Benchmark for Na3ScSi2O7 (Pnma)

### Volume
| source | value | notes |
|---|---|---|
| measured | 12.60 Å³/atom | diffraction |
| DFT (r2SCAN) | 12.53 Å³/atom | calculated |